PBE run on hexagonal Th₅Sn₃ (space group P6₃/mcm) finished: formation energy from the elements = -0.5 eV atom⁻¹; vs measured: formation enthalpy -510 kJ/mol (give or take 0.021, by direct synthesis calorimetry)
RPBE run on hexagonal FeNiP(112̄1) (space group P6̄2m) finished: nitrogen adsorption energy calculated with the RPBE functional = -0.51 eV, oxygen adsorption energy calculated with the RPBE functional = -0.16 eV, ΔE_N* − ΔE_O* (RPBE) = -0.35 eV
PBEsol, with faces that a learned potential relaxed and DFT didn't run on hexagonal LaGaAl (space group P6̄m2) finished: E_f (5 nm NP, from slabs relaxed by MLIP, not DFT) = -0.355 eV atom⁻¹
RPBE run on rhombohedral Li₃Ba₃Zn₂P₂(0001) (space group R3m) finished: RPBE energy barrier for dissociative chemisorption of N₂(g) = 1.09 eV, RPBE activation energy for N₂* dissociation = 1.37 eV, DFT-RPBE transition state energy for dissociative chemisorption of N₂ = 1.09 eV, adsorption energy of intact N₂ (RPBE) = -0.28 eV, E_ads(dissociated N₂, adjacent fragments, RPBE) = -0.29 eV
r2SCAN run on ThUPt4 (space group P4/nmm) finished: volume per atom = 20 A^3/atom
PBE-D3(BJ) run on SiO₂ zeolite TON at 310 K and 1 bar finished: energy relative to the quartz analog = 7.45 kJ/mol per T
VASP (PBE, half hole) run on H₂N–Si–O–Si–F dimer structure strained by +0.5% finished: Si 2p binding energy shift of the left atom = 1.37 eV, 2p core-level shift (CLS) of the right-hand silicon atom = 1.99 eV
HSE (25% exact exchange in Si, 33% in Ge) defect energies with mass action run on Ge, doped with 10^20.05 cm⁻³ Ga and 10^20 cm⁻³ Sn, grown at 700 °C (remark: an upper limit) finished: compensating charge density (log10 of the value in cm⁻³) = 12
r2SCAN run on Ba3Dy4O9 (space group R32) finished: volume per atom = 17 A^3/atom; vs measured: Ba3Dy4O9 (R3): volume 17.13 Å³/atom (diffraction)
HSE06+D3 run on monoclinic ZrS₂Cl₂ (space group C2/m) finished: calculated smallest direct band-gap energy Eg,dir = 2.27 eV, density ρ = 3.36 g/cm³, energy relative to the most stable decomposition products = -4 meV atom⁻¹
r2SCAN+rVV10 run on Yb3PtN (space group Pm-3m) finished: largest site-resolved magnetic moment = 0.33 μ_B, saturation magnetic polarisation Js = 0.11 T, unsigned degree of spin polarisation at EF = 77 %
PBEsol run on tetragonal SiB₂O₅ (space group P4̄2₁m) finished: formation energy from the elements = -2.5 eV atom⁻¹